First-principles data

crystal & space group & case & theory & remark & result & expt. \\
\hline
IrV$_{7}$ & I4/mmm & - & MACE-MPA-0 (machine-learned potential) & - & arithmetic mean of the Voigt and Reuss shear moduli 67.60 GPa; E$_{VRH}$ 183.2 GPa; elastic stiffness constant C$_{11}$ 295.1 GPa; elastic stiffness constant C$_{12}$ 185.7 GPa; elastic stiffness constant C$_{13}$ 153.1 GPa; elastic stiffness constant C$_{33}$ 324.2 GPa & - \\
CuCo & Pm-3m & - & PBEsol & - & enthalpy of formation 0.27 eV atom⁻¹ & - \\
CsNa2PSe4 & I-42m & - & HSE06 & - & average volume per atom 31.6 Å^3/atom & - \\
Nb4AgAlC2 & P-6m2 & - & r2SCAN & - & reflectivity at 589 nm 45.13 %; real refractive index (589 nm) 2.960; optical extinction coefficient at a wavelength of 589 nm 2.429; real refractive index (193 nm) 2.017; optical extinction coefficient at a wavelength of 193 nm 2.136 & - \\
Hf$_{4}$Se$_{5}$S$_{3}$ & Pm & ordered Pm structure with 33% unlike-atom pairs & RS-DDH & - & calculated lowest direct bandgap 1.208 eV & - \\
WNb3S7Te & Pm & at 4.5 GPa & LDA & - & density of states within about 0.4 eV of the Fermi energy 0.615 states/eV per atom & - \\
La2HfRh4Ge3 & P-4m2 & - & r²SCAN+rVV10 & doubtful: it includes the strain energy of another functional's geometry & enthalpy of formation -0.97 eV atom⁻¹ & - \\
Sn$_{2}$ZrBa$_{3}$O$_{9}$ & P4/mmm & at p = 3 GPa & r2SCAN & - & average volume per atom 14.1 Å^3/atom & - \\
MnMoTa$_{2}$ & Fm-3m & - & r2SCAN & - & elastic stiffness constant C$_{44}$ 80.85 GPa; Hill-averaged Poisson ratio 0.315; longitudinal wave velocity of the polycrystalline aggregate 5.246 km/s; isotropic aggregate V$_{S}$ 2.726 km/s; Debye characteristic temperature from elastic data 364.4 K & - \\
AlGa$_{6}$As$_{6}$Sb & R3m & - & PBEsol & - & average volume per atom 23.6 Å^3/atom & - \\
MoScCa$_{2}$O$_{6}$ & C2/m & - & PBEsol & - & lattice constant a 9.494 Å; cell parameter along the b axis 5.563 Å; lattice parameter c 5.543 Å; crystal density 4.397 g/cm3; average nearest-neighbor distance 2.039 Å; β (conventional cell) 125.1 deg & - \\
RuUB$_{4}$ & Cmmm & - & MS-B86bl & - & calculated bandgap energy 0.00 eV & - \\
alpha-lead difluoride & Pnma & - & PBEsol & - & average volume per atom 15.8 Å^3/atom & volume 16.01 Å³/atom (diffraction) \\
Si$_{3}$P$_{4}$ & P-43m & lattice fixed to that of Si$_{3}$As$_{4}$ & PET-OMat-S (machine-learned potential) & - & incompressibility 35 GPa & - \\
calcium ferrite-type CaAl$_{2}$O$_{4}$ & - & at p = 16 GPa & r2SCAN & - & average volume per atom 8.8 Å^3/atom & CaAl2O4 (P21/c) at ambient pressure: volume 12.76 Å³/atom (diffraction) \\
AgSrBaSb & F-43m & lattice fixed to that of BaSrAgBi & HSE06 & - & calculated bandgap energy 0.44 eV & - \\
AlYSc$_{2}$N$_{4}$ & Cmm2 & - & PBEsol & doubtful: it relaxed to a cell whose proportions differ from the given one's by over 8% & enthalpy of formation -1.70 eV atom⁻¹ & - \\
SnSi3CGe3 & P3m1 & - & PET-OMAD-S (machine-learned potential) & - & incompressibility 85 GPa & - \\
TaNb$_{2}$SiGe$_{5}$ & C2 & - & PBEsol & - & density of states within about 0.2 eV of the Fermi energy 0.387 states/eV per atom; arithmetic mean of the Voigt and Reuss shear moduli 122.4 GPa; E$_{VRH}$ 294.7 GPa; Hill-averaged Poisson ratio 0.204; longitudinal wave velocity of the polycrystalline aggregate 6.058 km/s; isotropic aggregate V$_{S}$ 3.694 km/s & - \\
AgPt$_{2}$Ru$_{3}$ & Cm & - & GAM & - & density of states within about 0.2 eV of the Fermi energy 1.201 states/eV per atom & - \\
As$_{4}$TeO$_{7}$ & P-1 & - & r²SCAN+D3(BJ) & - & average electron effective mass 1.63 m_e & - \\
Pt$_{2}$SnSSe$_{5}$ & P3m1 & - & rev-vdW-DF2 & - & enthalpy of formation -0.39 eV atom⁻¹ & - \\
niobium subcarbide & P-3m1 & +2% biaxial strain parallel to (11-20), zero out-of-plane strain & PBEsol & - & density of states within about 0.2 eV of the Fermi energy 0.488 states/eV per atom; ⟨v$_{F}$⟩ 2.772 10⁵ m/s; energy difference ΔE with respect to the unstrained lattice 18.10 meV/atom; mean in-plane stress σ$_{∥}$ (positive = tensile) 10.04 GPa & - \\
CaHfO3 & R-3 & - & r2SCAN & - & average volume per atom 13.5 Å^3/atom & - \\